First-principles data

Be2ZnS3 (Cmc21, No. 36)
functional: r2SCAN+rVV10
mass density: 3.13 g cm⁻³
energy above the convex hull of competing phases: 12 meV/atom
cohesive energy (E_coh): 4.25 eV atom⁻¹

ordered GeTe0.5S0.5 (P63mc, No. 186)
functional: DFT-r2SCAN
ΔE_f: -0.12 eV atom⁻¹

TiBaN2(0 0 1) (P4/nmm, No. 129)
functional: band alignment in G0W0 (on r2SCAN's bands)
ionization energy (G0W0): 2.47 eV
EA (G0W0, most stable surface): 0.62 eV

ordered Hf1.5Zr0.5O3 (Cmm2, No. 35)
functional: DFT (LDA)
modulus of elasticity in shear: 143 GPa
Young's modulus E: 365 GPa

2H-barium cobaltite (P63/mmc, No. 194)
functional: r2SCAN+U
mean atomic volume: 13.2 Å³ per atom
measured: BaCoO3 (P-6m2): volume 13.11 Å³/atom (diffraction)

SnLa31O32Se8S16 (Cmm2, No. 35)
functional: DFT-r2SCAN
magnetic moment per atom: 0.00 Bohr magnetons per atom

Ta2SnPbS4 (P3m1, No. 156)
functional: r2SCAN+rVV10
magnetic moment per atom: 0.00 Bohr magnetons per atom

ordered W0.5Mo0.5GaB (Pmmn, No. 59)
functional: DFT-r2SCAN
ΔE_f: -0.23 eV atom⁻¹

tetradymite-type Sb2Te2Se (R-3m, No. 166)
functional: rev-vdW-DF2
magnetic moment per atom: 0.00 Bohr magnetons per atom

InAuS2 (R-3m, No. 166)
functional: DFT-r2SCAN
ΔE_f: -0.53 eV atom⁻¹

SrMg2N2 (P-3m1)
functional: GLLB-SC
computed GLLB-SC direct–fundamental gap difference: 0.00 eV

HgF2·H2O (P-1, No. 2)
functional: r2SCAN+rVV10
mean atomic volume: 10.2 Å³ per atom